Computed values

α-tin (#227) was studied in r²SCAN, where its cohesion energy equals 3.22 eV/atom. As measured, it has a cohesive energy of 303 kJ/mol (diamond structure).
Within r²SCAN, CsGeI3 (caesium germanium iodide) (#160) is found to have an a of 8.449 Å and a lattice constant c of 10.848 Å. In experiments on it, a = 8.358, c = 10.61 Å (293 K, diffraction).
Ni2SiO4 (nickel(II) orthosilicate) (#227) was studied in optB86b-vdW, where its theoretical electronic band gap equals 1.16 eV.
Within B3LYP, rhombohedral BFO (#161) is found to have a theoretical direct band gap of 3.68 eV.
Within r²SCAN, AuSe (gold monoselenide) (#12) is found to have a theoretical electronic band gap of 0.14 eV. Measurements on AuSe (C2/m) find a band gap of 0.7 eV (β, bulk).
Within optB88-vdW, orthorhombic germanium monoselenide is found to have an a of 11.127 Å, a b-axis length of 3.892 Å and a lattice constant c of 4.503 Å. Measurements on it find a = 10.842, b = 3.839, c = 4.395 Å (295 K, powder XRD, on the paper's own axes).
BaV2O6·H2O (#19) was studied in optB86b-vdW, where its volume equals 13.4 Å³/atom.
Within vdW-DF-cx, Rb2ZrF6 (rubidium hexafluorozirconate) (#164) is found to have a formation energy per atom of -3.49 eV/atom.
CuInTe2 (I-42d) was studied in HSE06, corrected for spin-orbit coupling, where its theoretical electronic band gap equals 0.78 eV. As measured, it has a band gap of 1.06 eV.
CaPtO3 (Cmcm) was studied in PBE, where its isotropic shear modulus equals 69.0 GPa, its orientation-averaged Young's modulus equals 179 GPa, its polycrystalline Poisson's ratio ν equals 0.297, its single-crystal elastic constant C11 equals 328 GPa, its single-crystal elastic constant C12 equals 84.1 GPa and its single-crystal elastic constant C13 equals 55.6 GPa.
SrHfO3 (Pnma) was studied in r2SCAN+D3, where its formation energy per atom equals -3.70 eV/atom. Experimentally, SrHfO3 (Pnma) has a formation enthalpy of -426.26 kcal/mol (298 K).
GdMnO3 (gadolinium manganite) (#62) was studied in PBE, where its longitudinal sound velocity equals 5.53 km/s, its transverse sound velocity equals 2.98 km/s and its Debye temperature θD equals 431 K. Experiment gives it a Debye temperature of 474 K (orthorhombic, 300 K).